Calculated properties

HSE gives strontium gallate (space group I4̄, no. 82) a volume of 15.3 Å^3/atom. Measurements on SrGa2O4 (P21/c) find a volume of 14.42 Å³/atom (diffraction).